DFT results

antifluorite PbMg₂, +1.5% biaxial strain in the (001) plane; EAM (force field); strain-induced change in total energy: -0.309 meV per atom; mean in-plane stress σ_∥ (positive = tensile): -0.088 GPa
HfSi₂O₆ (C222); PBE (remark: doubtful); harmonic mean of the directional hole effective masses: 1.990 mₑ
MoRu (P-6m2); PBE (remark: doubtful: it includes the strain energy of another functional's geometry); E_form: 0.1 eV per atom
ZnMgO₂ (R-3m); RPBE; CBM effective mass: 0.26 mₑ
pseudocubic In₂CdSe₄, +2.25% shear strain between [110] and [001]; PBEsol (remark: doubtful); average ε_∞: 8.193; isotropically averaged refractive index n(λ → ∞): 2.862
Co₂GeSi (P2₁), +1.2% uniaxial strain along [001]; PBEsol (remark: without LO-TO splitting); highest phonon wavenumber at q = 0 (without LO–TO splitting): 418 cm-1
IrNi3Si4 (Cc), +0.8% uniaxial strain along [001]; PBEsol; DOS near E_F (about ±0.4 eV): 0.259 states/eV per atom; strain-induced change in total energy: 0.486 meV per atom; tension-positive uniaxial stress: 1.885 GPa
rock-salt ScBi (Fm-3m); PBE; DOS near E_F (about ±0.2 eV): 0.199 states/eV per atom; average band velocity magnitude at E_F: 6.032 10⁵ m/s
Zn₂Cd₃O₅ (R-3m), +1% uniaxial strain along [0001]; PW91 (remark: doubtful); DOS near E_F (about ±0.2 eV): 0.022 states/eV per atom
Fe₂BiRuO₆ (R3); PBE+U; total magnetic moment per atom: 0.1 μB per atom
Bi₁₀SnCu₄ (R3m), on the lattice of Cu4SnSb10; PBE; average nearest-neighbor distance ⟨d_NN⟩: 2.763 angstrom; average distance from the Bi site to its first coordination shell: 2.977 angstrom
alpha-quartz-type AlPO₄; PW91; computed direct gap E_g,dir: 5.999 eV
PbSiGeC (R3m); PET-OMAD-S (machine-learned potential); bulk modulus B: 78 GPa
rhombohedral KNbO3 (R3m); PBEsol; CBM effective mass: 0.89 mₑ
wurtzite CdS; AM05; Hill-averaged shear modulus G_H: 18.47 GPa; Young's modulus (Voigt–Reuss–Hill average): 50.16 GPa; elastic stiffness constant C11: 85.06 GPa; elastic stiffness constant C12: 49.30 GPa; elastic stiffness constant C13: 41.59 GPa; vs experiment: shear modulus = 15 GPa, Young's modulus = 41 GPa (polycrystal, 298 K), C11 = 90.7 GPa, C12 = 58.1 GPa (hexagonal, single crystal, constant electric field), C13 = 46.2 GPa (single crystal, 298 K)
Cu₁₀EuP₄ (C2/m); PBE+U; unit cell dimension a: 23.21 angstrom; unit-cell parameter b: 3.843 angstrom; c lattice constant: 9.569 angstrom; conventional-cell β: 94.00 degrees